Calculated properties

Compound & Space group & System & Functional & Volume [Å³/atom] & experiment \\
\hline
rock-salt LaP & - & - & r²SCAN & 28 & volume 27.18 Å³/atom (diffraction) \\
CaBi2Se4 & R-3m & - & r2SCAN+rVV10 & 28 & - \\
CuNpPO & P4/nmm & - & r²SCAN & 15 & volume 14.57 Å³/atom (100 K, diffraction) \\
Sc$_3$SiSe$_2$ & P$\bar{3}$m1 & - & r2SCAN+rVV10 & 20 & - \\
Sn$_2$Te$_3$ & P$\bar{3}$m1 & - & rev-vdW-DF2 & 32 & - \\
Sc3IrAl3Si2 & P-62m & - & GGA-PBEsol & 17 & - \\
SiSeS & P21/c & - & r2SCAN+D4 & 25 & - \\
K4Ni3O6 & C2/m & no spin & r2SCAN+U & 16 & - \\
PtRhMn$_6$ & P4/mmm & - & r²SCAN & 14 & - \\
Zn$_2$MgAs$_2$ & P$\bar{3}$m1 & - & optB86b-vdW & 19 & - \\
Y$_3$LaS$_6$ & P2$_1$/m & - & r2SCAN+rVV10 & 24 & - \\
Ho4GaSe3 & I4/mmm & - & r2SCAN+rVV10 & 23 & - \\